With DFT (PBE), we obtain for PrNi$_{12}$C$_{6}$ (space group R$\bar{3}$m) a V/N of 10 Å^3/atom.
With PBEsol+D3, we obtain for CaAl2Si2 (space group P-3m1) (+1% biaxial strain in the (0001) plane) a V/N of 21 Å^3/atom. Experimentally, unstrained CaAl2Si2 (P-3m1) has a volume of 21.11 Å³/atom (diffraction).
With DFT-LDA, we obtain for MgCd4Zn3O8 (space group Pm) (-2.4% uniaxial strain along [001]) a V/N of 13 Å^3/atom.
With PET-MAD-S 1.6 (machine-learned potential), we obtain for Cs$_{2}$SnGeBr$_{6}$ (space group P4/mmm) a B$_{0}$ of 22 GPa.
Calculations on Ti2Mo5CrN8 (space group P3m1) (+3% biaxial strain in the (0001) plane) with DFT-LDA yield a density of states N(E) averaged over approximately E$_{F}$ ± 0.4 eV of 0.574 states/eV per atom.
With DFT (PBE), we obtain for InAlNSb (space group R3m) (-0.75% axial strain in the [1$\bar{1}$00] direction) a cell parameter a of 3.921 Å, a lattice constant c of 19.92 Å, a crystal density of 5.180 g/cc, an average nearest-neighbor distance ⟨d$_{NN}$⟩ of 2.171 Å, a shortest center-to-vertex distance in the N coordination polyhedron of 1.866 Å and a d$_{max}$ from N to its first coordination shell of 1.866 Å.
With MACE-MPA-0 (machine-learned potential), we obtain for LaBiSc2O6 (space group I-42m) a lowest ω$_{opt}$(Γ) (< 0 if imaginary) of -184.8 cm⁻¹.
Calculations on FeLa$_{2}$BiO$_{6}$ (space group R$\bar{3}$) with DFT (PBEsol) yield a maximum local spin moment of 3.859 Bohr magnetons.